Simulation summary

O4RhV (No. 8) by DFT (r2SCAN) → calculated bandgap 0.06 eV
Hg2MoP2S2 (No. 156) by hybrid DFT (HSE06) → calculated bandgap 0.31 eV
FeNaO5P (No. 1) by hybrid DFT (HSE06) → calculated bandgap 3.13 eV
BaLiP2Y (No. 119) by HSEsol → calculated bandgap 1.21 eV
BLi9N4 (No. 12) by DFT (r2SCAN) → calculated bandgap 1.88 eV
AuKTe (No. 72) by hybrid DFT (HSE06) → calculated bandgap 2.55 eV
AgLuS2 (No. 109) by HSE06 with spin-orbit coupling → calculated bandgap 1.89 eV
Br6MoW (No. 189) by r2SCAN+U+rVV10 → calculated bandgap 3.07 eV
O5V2 (No. 129) by r2SCAN+U → calculated bandgap 1.43 eV; vs observed: O5V2 (Pmmn): band gap = 2.1 eV
MgP2Sn (No. 33) by hybrid DFT (HSE06) → calculated bandgap 2.18 eV
K2ZnTe2 (I4/mmm), start: HSE06 by GW (G0W0@HSE06) → calculated bandgap 4.45 eV; vs observed: K2ZnTe2 (Ibam): band gap = 3.0 eV (powder, optical)
Gd2Ir11B7 (Pm) by DFT (r2SCAN) → calculated bandgap 0.00 eV
CsF2Tl (No. 15) by hybrid DFT (HSE06) → calculated bandgap 4.62 eV
Lu2N2S3Sc2 (No. 12) by hybrid DFT (HSE06) → calculated bandgap 2.50 eV
OsSi2 (No. 225) by DFT-PBE → calculated bandgap 0.00 eV; vs observed: OsSi2 (Cmce): band gap = 1.4 eV (thermal activation of high-temperature resistivity)
Be8K5O12Rb3 (No. 6) by r2SCAN+rVV10 → calculated bandgap 2.74 eV
RhI2Br (C2/m) by r2SCAN+rVV10 → calculated bandgap 1.04 eV
GaReSi (No. 107) by hybrid DFT (HSE06) → calculated bandgap 0.62 eV
I2OsTh2 (No. 166) by HSE06+D3 → calculated bandgap 0.00 eV
Cl4LiTi (No. 119) by r2SCAN+U → calculated bandgap 1.79 eV
Li2CO3 (P61) by PBE0 → calculated bandgap 8.14 eV; vs observed: Li2CO3 (C2/c): optical gap = 7.5 eV (roughly, between 7.1 and 7.6 eV by the onset's assumed shape, at 295 K, by reflection electron energy loss spectroscopy)
chalcopyrite CdGeP2 (No. 122) by DD-RSH-CAM with spin-orbit coupling → calculated bandgap 1.76 eV; vs observed: band gap = 1.8 eV (0 K)
K2NiPt2S4 (No. 69) by DD-r2SCANH with spin-orbit coupling → calculated bandgap 2.07 eV
PSn3Zr5 (No. 193) by DFT (LDA) → calculated bandgap 0.00 eV
CuTe4YZn2 (No. 160) by hybrid DFT (HSE06) → calculated bandgap 1.10 eV
La4O7Pd (No. 12) by r2SCAN+rVV10 → calculated bandgap 0.73 eV
BeGaBS4 (P1) by HSEsol → calculated bandgap 3.02 eV
Cd2GeSe4 (No. 82) by an optimally tuned hybrid with spin-orbit coupling → calculated bandgap 2.20 eV
CsLaTe2 (No. 166) by hybrid DFT (HSE06) → calculated bandgap 2.21 eV
AgCsCuF5 (No. 15) by DFT (r2SCAN) → calculated bandgap 0.00 eV
F6IrSc (No. 148) by hybrid DFT (HSE06) → calculated bandgap 4.24 eV
AlCl6Y (No. 149) by hybrid DFT (HSE06) → calculated bandgap 5.70 eV